Compound & Symmetry & System & measured & Method & Volume per atom [A^3/atom] \\
\hline
AlBN2 & No. 187 & under 3 GPa pressure & - & PBE+D3 & 11.4 \\
InSb3S6 & No. 160 & - & - & vdW-DF-C09 & 23.3 \\
Te3MoO12 & No. 25 & - & - & CHGNet 0.3.0 (machine-learned potential) & 14.2 \\
Pb2Se2VO8Cl & No. 4 & under 4 GPa pressure & Pb2Se2VO8Cl (P21) at ambient pressure: volume 15.75 Å³/atom (293 K, diffraction) & DFT (LDA) & 13.9 \\